First-principles data

At the Meep, on r2SCAN+D4 level, trigonal Al2Zn (space group P-3m1, #164) (gap: HSE06, wavelength: 365, period: 100, width: 30, height: 300) shows a wire-grid extinction ratio at 365 nm of 65.2 dB and a wire-grid transmittance at 365 nm of 81 %. According to perturbation theory (r2SCAN), Cu3TaTe4 (space group P-43m) has an electronic permittivity, as AMSET was given it of 8.8. According to DFT-r2SCAN, rhombohedral WMg3O6 (space group R-3, #148) (temperature: 100) has a lattice thermal conductivity along c at 100 K by the Boltzmann equation in r2SCAN of 15.63 W/(m K). At the DFT-r2SCAN level, monoclinic Co2Ce2Ge2C (space group C2/m, #12) shows a shear modulus of 56 GPa and a Young's modulus of 138 GPa. According to r2SCAN+rVV10, In4GeSb2Te (space group I-42m) (remark: without spin-orbit coupling) has a calculated band gap of 0.14 eV. According to r2SCAN+DMFT at 600 K with no U on the anions, paramagnetic, orthorhombic perovskite VCaO3 (remark: as a metal, which may be false) has an energy of the lowest plasmon by DMFT, for the best-conducting or the mean polarisation of 1.47 eV. According to DFT-HSE06, Ca4SbAsO (space group I4mm) has a calculated band gap of 1.82 eV. At the DFT-HSE06 level, tetragonal La5KTe8 (space group I-4, #82) shows a volume of 33.0 Å³ per atom. At the DFT-r2SCAN level, tetragonal In2Ba3O5Te (space group P4/mmm, #123) shows a volume of 19.8 Å³ per atom. According to DFT-HSE06, orthorhombic PbBF4Cl (space group Pmn21, #31) has a calculated band gap of 5.68 eV. According to derived from displacements and Berry phases for the dielectric response (r2SCAN+U), LiMnPO4 (space group Pnma) has a lowest polar vibration of 127 cm⁻¹. At the DFT-HSE06 level, hexagonal La2Si3O9 (space group P63/m, #176) shows a calculated least direct gap of 6.32 eV. At the DFT-HSE06 level, RbCu2VS4 (space group Ama2) shows a calculated band gap of 2.15 eV. Measurements on it find a band gap of 1.45 eV (optical measurement). According to DFT-r2SCAN, C14 Be2V (space group P63/mmc, #194) has a bulk modulus of 155 GPa. According to DFT-r2SCAN, orthorhombic NiCoY6 (space group Pmc21, #26) has a density of 5.13 g/cm³, an energy above competing phases of 17 meV/atom, a cohesive energy of 4.38 eV/atom and a states at Fermi level of 0.85 per eV per atom. According to DFT-r2SCAN, rhombohedral Pt3La2P (space group R-3m, #166) has a calculated band gap of 0.00 eV. According to r2SCAN+rVV10, tetragonal SnGaAgSe4 (space group I-4, #82) has a shear modulus of 16 GPa and a Young's modulus of 41 GPa. At the linear response in PBEsol level, cubic RhSi2 (space group Fm-3m, #225) shows an electron-phonon coupling λ of 0.75. According to r2SCAN+rVV10, the (1 7 0) face of orthorhombic Bi2RhSr (space group Cmcm, #63) has a surface energy of 0.72 J/m². At the DFT-r2SCAN level, monoclinic Hf3Sc2N4 (space group C2/m, #12) shows a formation energy of -1.82 eV per atom. At the r2SCAN+rVV10 level, tetragonal CdLiCsTe2 (space group I-4m2, #119) shows a calculated band gap of 2.08 eV. According to r2SCANh, melilite-type Be2Er2GeO7 has a formation energy of -3.18 eV per atom. At the ensemble Monte Carlo (on r2SCAN's valleys corrected by HSE06, with an input set by hand) level, triclinic ZnCu2SiSe3S (space group P1, #1) (bands: hse06, direction: fastest, kelvin: 300, field: 20, length: 50, mass: 0.18, screening: 0.038) (remark: with an input chosen by hand) shows a mean velocity of electrons over their first 50 nm at 20 kV/cm of 0.80 10⁷ cm/s and an electron mobility along the field by Monte Carlo of 640 cm²/(V s). According to DFT-r2SCAN, the (1 0 0) face of pyrite-type palladium diantimonide has a surface energy of 0.61 J/m².